DFT results

GeVCSn in P3m1, trigonal
functional: PET-OMat-S (machine-learned potential)
min. optical phonon freq. at Γ (imag. as negative): 49.31 1/cm

Co9Pt2Pd in P4/mmm
functional: EAM (force field)
min. optical phonon freq. at Γ (imag. as negative): 74.00 1/cm

Cu2InAlO4 in P-3m1, trigonal
functional: DFT-LDA
min. optical phonon freq. at Γ (imag. as negative): 53.36 1/cm

Sb2Te3 in R-3m, rhombohedral, ε_biax = +1.5% in the (0001) plane
functional: r2SCAN+rVV10
min. optical phonon freq. at Γ (imag. as negative): 47.36 1/cm

InNaO in P4/mmm, tetragonal
functional: SevenNet-0 (machine-learned potential)
min. optical phonon freq. at Γ (imag. as negative): 83.52 1/cm

2H-AlCuO2 in P63/mmc, hexagonal
functional: GGA-PBE
min. optical phonon freq. at Γ (imag. as negative): 72.00 1/cm
mean high-frequency relative permittivity: 5.510
long-wavelength index of refraction (isotropic average): 2.347
refractive index difference ne − no: -0.308
expt.: AlCuO2 (R-3m): electronic permittivity = 3.6 (single crystal, along c, refractive index from interference fringes)

zinc blende AlP in F-43m, cubic, +3.38% shear, axes [110] and [001]
functional: GGA-PBE
min. optical phonon freq. at Γ (imag. as negative): 428.3 1/cm

MnPtNi6 in P4/mmm, tetragonal
functional: PET-OMat-S (machine-learned potential)
min. optical phonon freq. at Γ (imag. as negative): 117.1 1/cm

ZrSiC2 in R3m, rhombohedral, ε_biax = +1.5% in the (0001) plane
functional: GGA-PBE
min. optical phonon freq. at Γ (imag. as negative): 142.0 1/cm

Co2PdPtCu4 in P4mm, tetragonal
functional: SevenNet-0 (machine-learned potential)
min. optical phonon freq. at Γ (imag. as negative): 45.98 1/cm

Th2SbPTe2 in P-4m2, tetragonal
functional: SevenNet-0 (machine-learned potential)
min. optical phonon freq. at Γ (imag. as negative): -95.60 1/cm

Ti2HfCN2 in P3m1, trigonal
functional: PET-OMAD-S (machine-learned potential)
min. optical phonon freq. at Γ (imag. as negative): 144.9 1/cm

Cd2SeTe in R3m, -1.2% biaxial strain in the (0001) plane
functional: bond-order (force field)
min. optical phonon freq. at Γ (imag. as negative): 55.41 1/cm

ScAlN2 in P4/mmm, tetragonal, +2% biaxial strain in (110), no Poisson relaxation
functional: GGA-PBE
min. optical phonon freq. at Γ (imag. as negative): -107.2 1/cm

α-Ti
functional: GGA-PBEsol
min. optical phonon freq. at Γ (imag. as negative): 128.6 1/cm

NbTa2O6 in P-3m1, trigonal, ε_biax = -2.4% in the (0001) plane
functional: CHGNet 0.3.0 (machine-learned potential)
min. optical phonon freq. at Γ (imag. as negative): 73.64 1/cm

SnTi2N2O in I4mm, tetragonal
functional: GGA-PBEsol
min. optical phonon freq. at Γ (imag. as negative): 55.06 1/cm

WS2, sheet, +2% biaxial strain in its plane
functional: GGA-PBE
min. optical phonon freq. at Γ (imag. as negative): 275.1 1/cm

HfAsI in P3m1, trigonal
functional: PBE+D3(BJ)
min. optical phonon freq. at Γ (imag. as negative): 77.02 1/cm
mean high-frequency relative permittivity: 12.26

Na3As-type Na3Sb, +2.4% biaxial strain in (11-20), no Poisson relaxation
functional: SevenNet-l3i5 (machine-learned potential)
min. optical phonon freq. at Γ (imag. as negative): 38.12 1/cm

IrRuGeSi in Pmn21
functional: PET-OMat-S (machine-learned potential)
min. optical phonon freq. at Γ (imag. as negative): 88.90 1/cm

Al4TeSe2S in P3m1, trigonal
functional: PET-MAD-S 1.6+D3(BJ) (machine-learned potential)
min. optical phonon freq. at Γ (imag. as negative): 22.49 1/cm

Al2PSb in R3m, rhombohedral, ε_biax = +2% in the (0001) plane
functional: GGA-PBEsol
min. optical phonon freq. at Γ (imag. as negative): 70.74 1/cm

hcp Al, +3% shear, axes [1-100] and [11-20]
functional: GGA-PBE
min. optical phonon freq. at Γ (imag. as negative): 139.7 1/cm

PbZnSSe in R3m, rhombohedral
functional: PET-MAD-S 1.6 (machine-learned potential)
min. optical phonon freq. at Γ (imag. as negative): 32.01 1/cm

Hg3InGa2C3 in P-62m
functional: PET-MAD-S 1.6 (machine-learned potential)
min. optical phonon freq. at Γ (imag. as negative): 42.97 1/cm

monoclinic Ga2S3 in Cc, monoclinic
functional: r2SCAN meta-GGA
min. optical phonon freq. at Γ (imag. as negative): 73.90 1/cm

Ta2Ir in I4/mcm
functional: PET-OMat-S (machine-learned potential)
min. optical phonon freq. at Γ (imag. as negative): 67.80 1/cm

TaNbC2 in P-6m2, hexagonal
functional: optB88-vdW
min. optical phonon freq. at Γ (imag. as negative): 110.9 1/cm

Ba2ScTaO6 in P4/mmm, tetragonal
functional: GGA-PBE
min. optical phonon freq. at Γ (imag. as negative): -107.3 1/cm

Co4GeSi3 in Pmc21
functional: SevenNet-0 (machine-learned potential)
min. optical phonon freq. at Γ (imag. as negative): 74.66 1/cm

Na2O in Pn-3m, cubic
functional: PBE+D3
min. optical phonon freq. at Γ (imag. as negative): -62.09 1/cm